Simulation summary

formula, space group, case, theory, remark, result, lab value
ZnP2, #194, -, DFT-r2SCAN, -, compression modulus 86 GPa, ZnP2 (P43212): bulk modulus 62.91 GPa (listed as experimental)
Na2InRhCl6, R3, on the lattice of Na2LiRhCl6, mBEEF, -, total magnetic moment per atom 0.20 μB/atom, -
AuRhSe2, #166, -, DFT-r2SCAN, doubtful: two programs disagree under PBEsol, volume per atom 22.0 Å³/atom, -
Cs2Sn2O3, #166, -, DFT (LDA), -, harmonic average of the effective mass of holes over crystal directions 0.168 m₀; G_VRH 20.86 GPa; Hill-averaged Young's modulus 50.95 GPa; C11 89.86 GPa; C12 25.21 GPa, -
PtNi3, #166, -, DFT-r2SCAN, -, cell parameter a 2.613 Å; lattice parameter c 24.66 Å; D_calc 12.68 g/cc; average nearest-neighbour interatomic distance 2.495 Å; minimum distance from Ni to its nearest neighbors 2.456 Å; maximum first-shell bond length around nickel 2.645 Å, -
Sc3LiAl2, P4/mmm, -, SevenNet-l3i5 (machine-learned potential), -, volume per atom 19.9 Å³/atom, -
Cu2HgSnTe4, I-42m, +0.75% shear strain between [110] and [001], MACE-MPA-0 (machine-learned potential), without LO-TO splitting, highest Γ-point phonon frequency 166 cm-1, -
MoVC2, P63/mmc, -, PET-OMat-S (machine-learned potential), -, compression modulus 315 GPa, -